compound; space group; theory; remark; result; measured
α-LiAlO2; -; DFT-HSE06; -; calculated band gap 8.47 eV; -
Ba(OH)Cl; P6_3mc, hexagonal; DD-r²SCANH with spin-orbit coupling; -; calculated band gap 8.21 eV; -
SrPt2Al2; I4/mmm, tetragonal; r²SCAN, from the optical spectrum; -; plasma energy of the free electrons 5.95 eV; -
AcBO3; R3m; DFT-r2SCAN; -; "density 7.16 g/cm³; energy above competing phases 66 meV/atom; cohesive energy 6.95 eV/atom"; -
Si5O(PO4)6; R-3, rhombohedral; DFT-r2SCAN; with a line 93% as strong at 1159 cm⁻¹; strongest infrared line between 770 and 1250 cm⁻¹ 1098 cm⁻¹; -
delafossite LuAgO2; -; DFT-HSE06; -; volume 15.8 Å³/atom; -
K3Au2Tl3; P-62m; r²SCAN+rVV10; -; volume 31.9 Å³/atom; -
Y2CI; P63/mmc; DFT-PBEsol; -; phonon-limited resistivity at 300 K 43.7 μΩ cm; -
SbTeBr; Pnma; r²SCAN+rVV10; -; static permittivity 47.8; -
Ca(IO3)(OH); P1, triclinic; r²SCAN+rVV10; -; energy of formation -1.44 eV/atom; -
RaBaBi; I4/mmm, tetragonal; r²SCAN+rVV10; -; "density 6.80 g/cm³; energy above competing phases 28 meV/atom; cohesive energy 3.10 eV/atom; states at Fermi level 0.41 per eV per atom"; -
Li3Pb; Fm-3m; DFT-r2SCAN; -; volume 18.5 Å³/atom; volume = 18.69 Å³/atom (diffraction)
Li4CdP2; P-4m2, tetragonal; r²SCAN+rVV10; -; "density 3.11 g/cm³; cohesive energy 2.66 eV/atom"; -
K2Be2TeS4; Cccm; r²SCAN+rVV10; -; calculated band gap 1.87 eV; -
CeHf2O6; Pca2_1, orthorhombic; DFT-HSE06; -; calculated band gap 3.46 eV; -
RbNbBr2Cl4; P-1, triclinic; DFT-PBEsol; -; volume 29.5 Å³/atom; -